Simulation summary

Within DFT (PBEsol), LaYAl2O6 (Fm-3m) is found to have a harmonic average of the effective mass of holes over crystal directions of 0.779 m_e.

2H-WSe2 (P63/mmc) (-2% biaxial strain in the (0001) plane) was studied in DFT (PBEsol) (remark: doubtful), where its harmonic average of the effective mass of holes over crystal directions equals 0.962 m_e. As measured, WSe2 (2H (Bernal-stacked) bilayer, P63/mmc) has a hole mass of 0.38 m_e (few layers, 2 layers, scanning SET compressibility).